HSE06@PBE predicts that an isolated sheet of calcium thioaluminate has an ionization energy of 6.04 eV.

Stillinger-Weber (force field) predicts that trigonal ordered Hg0.5Zn0.5S (space group #156) ((0001) biaxial strain, ε∥ = -3.6%, ε⊥ = 0) has an E_strained − E_unstrained of 34.76 meV atom⁻¹ and a direction-averaged in-plane stress σip (positive for tension) of -6.895 GPa.

RPBE gives trigonal In4GaAlN6 (indium gallium aluminum nitride) (space group #156) a me* of 0.07 m0.

PET-OMat-S+D3(BJ) (machine-learned potential) predicts that tetragonal lithium hexafluorotitanate (space group #136) (lattice fixed to that of Li2MnF6) has a second-order elastic constant C44 of 33.77 GPa, a Poisson's ratio from the Hill-averaged bulk and shear moduli of 0.283, a polycrystalline longitudinal elastic wave velocity vl of 5.946 km s⁻¹, a S-wave velocity of the polycrystalline material of 3.271 km s⁻¹ and a Debye temperature derived from elastic moduli of 497.2 K.

rSCAN gives Mg3P (space group Pm-3m) (remark: doubtful) a Fermi-surface average of vF of 8.803 10⁵ m/s.

PBE gives tetragonal Ni4AgZn5 intermetallic (space group #123) ([110] axis strained uniaxially by +0.75%) a V/N of 12.9 Å³/atom.

PBE gives monoclinic Mn4GaAlB4 (manganese gallium aluminum boride) (space group #12) (+1.5% isotropic strain within the (010) plane) a longest Ga–neighbour distance in the first coordination sphere of 2.939 angstrom and an εzz (z normal to the (010) plane) of -0.835 %.

HSE06@PBE predicts that rock-salt SrTe (space group Fm-3m) (+1.6% biaxial strain in the (001) plane) has a calculated lowest direct band-gap energy E_dir of 3.251 eV. When unstrained SrTe (Fm-3m) is measured, the smallest direct gap is 3.6 eV (optical spectroscopy).

HSE06 gives CdHgSe2 (space group P3m1) a calculated energy band gap of 0.64 eV.

r2SCAN+rVV10 predicts that D022 vanadium trialuminide (space group #139) (+1.2% isotropic strain within the (001) plane) has a N(E) within ~0.2 eV of EF of 0.218 states/eV per atom, a Fermi-surface average of vF of 1.998 10⁵ m/s, an E_strained − E_unstrained of 4.079 meV atom⁻¹ and a direction-averaged in-plane stress σip (positive for tension) of 3.752 GPa.

PET-OMAD-S+D3(BJ) (machine-learned potential) gives hexagonal AlBNAs (space group #187) a softest optical mode frequency at q = 0 (negative if unstable) of -131.6 cm-1.

SCAN predicts that AuIn4 (space group C2/m) has a V/N of 24.3 Å³/atom.